Calculated properties

I4/m XeIF7(110) covered by I-43d Bi4Ge3O12(100), lattice match 2
functional: r²SCAN+rVV10
work of separation: 0.496 J/m²
shortest distance across: 1.72 Å
interface dipole: 0.813 eV

Pnma TiSi(001) covered by Pnma PdSi(111)
functional: r²SCAN+rVV10
work of separation: 2.85 J/m²
shortest distance across: 2.34 Å
contact potential: 0.680 eV

1L-LaOCl/1L-ZrS2
functional: HSE06 with r²SCAN's spin-orbit shift
computed lower sheet's gap: 1.98 eV
computed upper sheet's gap: 5.90 eV

Fm-3m ZrB12(111) covered by Fm-3m Al(111), lattice match 3
functional: r²SCAN+rVV10
shortest distance across: 2.17 Å

R32 Ni3Se2(10-11) on R-3m PdCoO2(01-12)
functional: r²SCAN+rVV10
work of separation: 1.38 J/m²
shortest distance across: 1.93 Å
contact potential: -0.434 eV

Pm-3m CuAu3(110) on Fdd2 Ba3P4(010)
functional: r²SCAN+rVV10 with HSE06 band edges
remark: this method failed a lab check: a barrier's change between two metals on one substrate
electron barrier: 0.478 eV
hole barrier: 0.592 eV

Fm-3m CaF2(110) covered by Pnma GeSe(001), lattice match 2
functional: r²SCAN+rVV10
work of separation: 0.297 J/m²
shortest distance across: 2.98 Å
interface dipole: 0.682 eV

CuPd(110) on Al2O3(11−20) (corundum structure)
functional: r²SCAN+rVV10
spacing: 1.75 Å

Fm-3m Th(111) covered by P63/mmc Co(0001)
functional: r²SCAN+rVV10
work of separation: 3.61 J/m²
shortest distance across: 2.63 Å
contact potential: 1.64 eV

Ga3O3(PO4) in R3m, #160
functional: r²SCAN
shear modulus: 68 GPa
Young's modulus: 179 GPa

junction between In0.1875Al0.8125N and In0.25Al0.75N (substrate: ZnO(0001))
functional: HSE06 + SOC
computed second layer's gap: 3.56 eV

cobalt gallium germanide CoGaGe2 in Cmcm, #63
functional: r²SCAN
volume: 14.9 Å³/atom

TiSi/amorphous ZrO2 stack
functional: r²SCAN
remark: a learned potential made the glass; this method failed a lab check: effective work function on HfO₂
effective work function: 3.88 eV

Pm-3m SrTiO3(110) covered by I4/mmm Tb2O2Te(103)
functional: r²SCAN+rVV10
work of separation: 1.49 J/m²
shortest distance across: 2.01 Å
interface dipole: -0.0215 eV

Pnnm OsAs2(101) grown on Pnnm RuAs2(101)
functional: r²SCAN+rVV10 with HSE06 band edges
valence offset (film less substrate): 0.000747 eV
conduction offset (film less substrate): 0.257 eV

Fd-3m ZnRh2O4(111) covered by Pnma PtSi(100)
functional: r²SCAN+rVV10
shortest distance across: 1.71 Å
interface dipole: 1.50 eV

Fm-3m HoS(100) covered by Fm-3m Al(100)
functional: r²SCAN+rVV10
work of separation: 1.35 J/m²
shortest distance across: 3.02 Å
contact potential: 1.88 eV

Cmc21 Rb2S3(100) covered by P-3m1 Pr2O2Se(01-11)
functional: r²SCAN+rVV10
work of separation: 0.387 J/m²
shortest distance across: 2.80 Å
interface dipole: 0.150 eV

I4/m CsAgO(100) grown on P63mc GaN(10-10), lattice match 2
functional: r²SCAN+rVV10 with HSE06 band edges
valence offset (film less substrate): 0.920 eV
conduction offset (film less substrate): 0.454 eV

PdSe2O5 in C2/c
functional: HSE
computed least direct gap: 2.86 eV
computed band gap with spin-orbit coupling: 2.85 eV

Fm-3m TbAs(100) on Fm-3m BaO(100)
functional: r²SCAN+rVV10
shortest distance across: 2.12 Å
interface dipole: 1.89 eV

Pm-3m FeRh(111) covered by R-3m SrSn2As2(0001)
functional: r²SCAN+rVV10
work of separation: 2.78 J/m²
shortest distance across: 2.59 Å
contact potential: -0.942 eV

Fm-3m Cs2PtCl6(100) covered by P21/m Ta2Se3(10-1)
functional: r²SCAN+rVV10
shortest distance across: 3.32 Å
interface dipole: 0.426 eV

Fm-3m Au(110) covered by I4/mcm V5Si3(110), lattice match 2
functional: r²SCAN+rVV10
work of separation: 3.36 J/m²
shortest distance across: 2.44 Å
contact potential: -1.02 eV

R-3m NiCl2(0001) grown on P63/mmc WSe2(0001)
functional: r²SCAN+rVV10 with HSE06 band edges
valence offset (film less substrate): -2.92 eV
conduction offset (film less substrate): -0.101 eV

In2Si2O7 in C2/m, #12
functional: r²SCAN
work of adhesion to Ag(111) by r2SCAN: 0.65 J/m²
energy of the interface with Ag(111) by r2SCAN: 1.26 J/m²
wetting ratio with Ag(111) by r2SCAN: 0.36

1L-PdSe2/1L-PtSSe
functional: r²SCAN+rVV10
binding energy: 15.5 meV/Å²
spacing: 3.28 Å
interface dipole: -0.00662 eV

MgCd2S3 in Cmc21
functional: HSE
computed band gap: 2.94 eV

magnesium zinc sulfide Mg2ZnS3 in Cmc21, #36
functional: r²SCAN+rVV10
net magnetic moment: 0.00 μB/atom

P63mc MoN(10-10)/Pnma SrZrO3(010) contact, lattice match 2
functional: r²SCAN+rVV10 with HSE06 band edges
remark: this method failed a lab check: a barrier's change between two metals on one substrate
electron barrier: 1.39 eV
hole barrier: 3.92 eV

Dy3FeGe3 in C2/m
functional: r²SCAN+rVV10
formation energy: -0.83 eV/atom

Ba2IrO4 in I4/mmm
functional: r²SCAN
computed band gap: 0.00 eV
lab value: Ba2IrO4 (I4/mmm): band gap = 0.11 eV (film, 295 K, optical absorption edge)